Calculated properties

Q: What does optB88-vdW give for GePdTi (P$\bar{6}$2m) (+2.4% uniaxial strain along [0001], other dimensions held)?
A: The density of states within about 0.2 eV of the Fermi level is 0.598 states/eV per atom.

Task: estimate the HSE06 hybrid DFT result for BaFInTe$_{2}$ (P4/mmm).
Answer: density of states within about 0.2 eV of the Fermi level 0.185 states/eV per atom

Task: estimate the PBEsol+SOC result for N$_{2}$NbZr (P$\bar{6}$m2) (on the lattice of HfZrN2).
Answer: density of states within about 0.2 eV of the Fermi level 0.502 states/eV per atom

Q: What does r2SCAN meta-GGA give for Pt5Cu3 (R-3m) (remark: doubtful)?
A: The density of states within about 0.2 eV of the Fermi level is 0.582 states/eV per atom.

Q: What does DFT (PBEsol) give for tetragonal Al3CoPtRu (P4mm) (-1.5% biaxial strain in the (001) plane)?
A: The density of states within about 0.2 eV of the Fermi level is 0.361 states/eV per atom, the spin polarisation near the Fermi level is 5.50 %, the largest spin moment on one atom is 0.259 μB, the energy relative to the unstrained cell is 6.619 meV/atom and the mean in-plane stress, positive in tension is -5.391 GPa.

Q: What does r2SCAN meta-GGA give for AlAu$_{5}$ (P4/mmm)?
A: The density of states within about 0.2 eV of the Fermi level is 0.272 states/eV per atom.

Task: estimate the WC result for BiCu$_{3}$Te$_{4}$ (P$\bar{4}$3m).
Answer: density of states within about 0.2 eV of the Fermi level 0.618 states/eV per atom

Task: estimate the N12-SX result for Co$_{2}$NiPtTi$_{2}$W$_{2}$ (Cmmm).
Answer: density of states within about 0.2 eV of the Fermi level 0.573 states/eV per atom

Task: estimate the LAK result for CuIn$_{3}$ (P6$_{3}$/mmc).
Answer: density of states within about 0.2 eV of the Fermi level 0.379 states/eV per atom

Task: estimate the DFT-LDA result for RuTi$_{3}$ (Fm$\bar{3}$m).
Answer: density of states within about 0.2 eV of the Fermi level 1.697 states/eV per atom, mean Fermi velocity 3.245 10⁵ m/s and largest spin moment on one atom 0.000 μB

Task: estimate the DFT (PBEsol) result for AsCoSc$_{2}$ (Amm2) (+2.4% biaxial strain in the (010) plane, other dimensions held).
Answer: density of states within about 0.2 eV of the Fermi level 0.695 states/eV per atom, mean Fermi velocity 1.946 10⁵ m/s, energy relative to the unstrained cell 15.16 meV/atom and mean in-plane stress, positive in tension 5.750 GPa

When unstrained Ge2U (orthorhombic, Cmmm) is measured, the ordered moment is 1.4 μB (for U, quoted from earlier experiment).
Q: What does DFT-LDA give for Ge$_{2}$U (Cmmm) (+1.5% biaxial strain in the (100) plane)?
A: The density of states within about 0.2 eV of the Fermi level is 1.833 states/eV per atom, the spin polarisation near the Fermi level is 56.23 %, the largest spin moment on one atom is 1.247 μB, the energy relative to the unstrained cell is 4.606 meV/atom and the mean in-plane stress, positive in tension is 2.275 GPa.

Q: What does r2SCAN+D3(BJ) give for PtTaS2Se2 (C2/m) (on the lattice of HfTaS2Se2)?
A: The density of states within about 0.2 eV of the Fermi level is 0.575 states/eV per atom.

Q: What does r2SCAN meta-GGA give for FeCo2In (P4/mmm)?
A: The density of states within about 0.2 eV of the Fermi level is 0.699 states/eV per atom, the mean Fermi velocity is 2.918 10⁵ m/s, the spin polarisation near the Fermi level is -52.58 % and the largest spin moment on one atom is 3.044 μB.

Task: estimate the BEEF-vdW result for Bi$_{4}$Sc$_{5}$Te (I4/mmm) (on the lattice of Sc5Bi4Se).
Answer: density of states within about 0.2 eV of the Fermi level 0.334 states/eV per atom

Task: estimate the MS1 result for TaVSe4 (P2/m).
Answer: density of states within about 0.2 eV of the Fermi level 0.312 states/eV per atom, spin polarisation near the Fermi level 23.78 % and largest spin moment on one atom 1.674 μB